r²SCAN gives monoclinic intermetallic CuAu2 (space group C2/m) a volume of 16 Å³/atom. MACE-MPA-0 (machine-learned potential) predicts that monoclinic potassium copper oxide (K5CuO4) (space group C2/m) (remark: without LO-TO splitting) has a top optical phonon of 447 cm-1. HSE gives rhombohedral HfTeH2 (space group R3m) a calculated smallest direct gap of 1.332 eV. HSE gives monoclinic silver lead bromide (AgPb2Br5) (space group C2/c) (at 2 GPa) a calculated band gap of 3.0 eV. GGA-PBEsol gives orthorhombic Al3PSb2 (space group Pmm2) (on the lattice of Ga3PSb2) a calculated band gap of 0.3 eV. r²SCAN predicts that tetragonal YScO2S (space group P4mm) has a volume of 17 Å³/atom. rev-vdW-DF2 gives orthorhombic Cd3SnS2Se2 (space group Cmmm) an energy of formation of -0.6 eV/atom. MACE-MPA-0 (machine-learned potential) gives orthorhombic calcium cobalt nickel nitride (Ca2CoNiN2) (space group Pmmm) a volume of 15 Å³/atom. r²SCAN gives HgO (space group R3m) (on the lattice of CdO) (remark: without LO-TO splitting) a top optical phonon of 396 cm-1. GAM predicts that trigonal magnesium lanthanum nickel silicide (MgLaNi2Si2) (space group P-3m1) has an energy of formation of -0.5 eV/atom. MACE-MPA-0 (machine-learned potential) gives orthorhombic hafnium niobium tantalum germanide (HfNbTa2Ge2) (space group Cmcm) a volume of 18 Å³/atom. HSE predicts that zinc-blende beryllium telluride (+0.75% uniaxial strain along [001]) has a calculated band gap of 2.7 eV. When unstrained BeTe (F-43m) is measured, the band gap is 2.8 eV. GGA-PBEsol gives trigonal RbMoSeO6 (space group P312) a density of states within about 0.2 eV of the Fermi level of 0.196 states/eV per atom. r²SCAN predicts that antiperovskite Co3MgC (remark: doubtful: the cell isn't fully relaxed) has a net moment of 0.8 μB/atom. TPSS predicts that TiCrSi4C6 (space group Pmm2) has a net moment of 0.2 μB/atom. HISS gives monoclinic PbZn2SeTe2 (space group Cm) (on the lattice of PbCd2SeTe2) a calculated smallest direct gap of 2.154 eV. HSE gives monoclinic Cd5ZnSeS3Te2 (space group Cm) (-1% biaxial strain in the (010) plane) a lowest optical phonon at the zone centre (negative if imaginary) of 35.01 cm⁻¹. PET-OMat-S (machine-learned potential) gives rhombohedral ordered AlP0.2Sb0.8 (space group R3m) an elastic constant C44 of 26.29 GPa, a Poisson's ratio (Hill average) of 0.266, a Vickers hardness (empirical estimate) of 4.432 GPa, a longitudinal speed of sound in a polycrystal of 4.894 km/s, a transverse speed of sound in a polycrystal of 2.765 km/s and an elastic Debye temperature of 300.7 K. GGA-PBEsol predicts that triclinic ordered AgIn0.5Al0.5SSe (space group P1) has a transverse speed of sound in a polycrystal of 1.842 km/s and an elastic Debye temperature of 214.9 K. SevenNet-0 (machine-learned potential) predicts that VFe3 (space group Pm-3m) (remark: without LO-TO splitting) has a top optical phonon of 193 cm-1. r²SCAN predicts that ScZr3N (space group Pm-3m) has a density of states within about 0.2 eV of the Fermi level of 0.894 states/eV per atom, a shear modulus (Hill average) of 64.67 GPa, a Young's modulus (Hill average) of 166.1 GPa, an elastic constant C11 of 192.0 GPa, an elastic constant C12 of 96.14 GPa and an elastic constant C44 of 79.05 GPa. GGA-PBEsol gives tetragonal intermetallic AgInSn (space group I4mm) an energy of formation of 0.0 eV/atom. r²SCAN gives rhombohedral Sr2AuO2Br (space group R-3m) (on the lattice of Sr2AgO2Br) (remark: without LO-TO splitting) a top optical phonon of 590 cm-1. HSE predicts that galena (lead sulfide) (+1% uniaxial strain along [110], other dimensions held) (remark: without LO-TO splitting) has a top optical phonon of 32 cm-1. In the lab, unstrained PbS (Fm-3m) shows a highest zone-centre phonon of 65 cm⁻¹ (at 300 K).